Within DFT-PBE, Sc2PbS4 (Pnma) is found to have a ΔH_f of -1.52 eV per atom. SnSiC2 (P3m1) was studied in MACE-MPA-0 (machine-learned potential), where its ΔH_f equals 0.37 eV per atom. BiSbS₃ (#160) was studied in PET-MAD-S 1.6+D3(BJ) (machine-learned potential), where its ΔH_f equals -0.41 eV per atom. Within DFT (LDA), manganese(II) chloride (MnCl₂) (#12) is found to have a ΔH_f of -1.26 eV per atom. Measurements on MnCl2 (R-3m) find a formation enthalpy of -1.663 eV/atom (298 K, quoted from the National Bureau of Standards tables). Within PET-MAD-S 1.6+D3(BJ) (machine-learned potential), InGaAlSb₃ (#156) is found to have a ΔH_f of -0.20 eV per atom. Within SevenNet-l3i5 (machine-learned potential), triiron silicide (Fe₃Si) (#221) is found to have a ΔH_f of -0.35 eV per atom. Experimentally, Fe3Si (Fm-3m) has a formation enthalpy of -93.8 kJ/mol (298 K). Sb₂B₃N₅ (#160) was studied in PET-OMAD-S (machine-learned potential), where its ΔH_f equals -0.02 eV per atom. Si₅C₄Ge (#44) was studied in DFT (LDA), where its ΔH_f equals 0.02 eV per atom. VAg₄Cd (#36) was studied in DFT-PBE, where its ΔH_f equals 0.27 eV per atom. Within MACE-MPA-0 (machine-learned potential), KBiHf₂O₆ (#225) is found to have a ΔH_f of -2.71 eV per atom. Within r²SCAN+D3(BJ)+SOC, In₄TeSeS₂ (#156) is found to have a ΔH_f of -0.63 eV per atom. Cd₆SSe₅ (#8) was studied in DFT (LDA), where its ΔH_f equals -0.55 eV per atom. Within DFT-PBEsol, Ca₃ZrOsO₇ (#107) is found to have a ΔH_f of -2.52 eV per atom. Pd3Pt2NiSi3 (Pm) was studied in DFT-r2SCAN, where its ΔH_f equals -0.68 eV per atom. Ti₃NiSi₈ (#65) was studied in DFT-PBE (remark: doubtful: it includes the strain energy of another functional's geometry), where its ΔH_f equals -0.27 eV per atom. Au₃CdSn (#156) was studied in DFT-PBEsol, where its ΔH_f equals -0.15 eV per atom. ZrSiC2 (P3m1) (P3m1 order with 25% unlike pairs) was studied in DFT-PBEsol, where its ΔH_f equals -0.05 eV per atom. WS3 (P4/ncc) was studied in DFT-PBEsol, where its ΔH_f equals -0.33 eV per atom. A freestanding sheet of As₂Sb₂STe₅ was studied in DFT-PBE, where its ΔH_f equals -0.03 eV per atom. Within SevenNet-0 (machine-learned potential), MgSn₂ZnO₄ (#99) (remark: doubtful: it includes the strain energy of another functional's geometry) is found to have a ΔH_f of -1.49 eV per atom. Hg₂PCl (#156) was studied in PET-MAD-S 1.6 (machine-learned potential), where its ΔH_f equals -0.20 eV per atom. Pb₄Nb₂O₉ (#164) was studied in DFT-PBE, where its ΔH_f equals -1.82 eV per atom. TaNbP₂ (#187) was studied in PET-OMat-S (machine-learned potential) (remark: doubtful: it relaxed to a cell whose proportions differ from the given one's by over 8%), where its ΔH_f equals -0.67 eV per atom. AlNO₄ (#152) was studied in LAK (remark: doubtful: it includes the strain energy of another functional's geometry), where its ΔH_f equals -1.13 eV per atom. Within MACE-MPA-0 (machine-learned potential), MgAl₂HfO₆ (#121) is found to have a ΔH_f of -3.00 eV per atom. GeZrN₂ (#187) was studied in PET-OMat-S (machine-learned potential), where its ΔH_f equals -0.40 eV per atom. Within DFT-PBEsol, W₂GeSi₃ (#6) is found to have a ΔH_f of -0.33 eV per atom. CaHfSb2S2 (P4mm) was studied in DFT-PBEsol (remark: doubtful: it includes the strain energy of another functional's geometry), where its ΔH_f equals -1.02 eV per atom. Within PET-MAD-S 1.6 (machine-learned potential), Na₃CuI₄ (#166) is found to have a ΔH_f of -1.20 eV per atom. Within DFT-PBEsol, CsY₂CuS₄ (#63) is found to have a ΔH_f of -1.72 eV per atom. KLaTi₂O₆ (#38) was studied in DFT (LDA) (remark: doubtful: it includes the strain energy of another functional's geometry), where its ΔH_f equals -3.40 eV per atom. Within DFT (LDA), Al₂NP (#160) is found to have a ΔH_f of -0.81 eV per atom.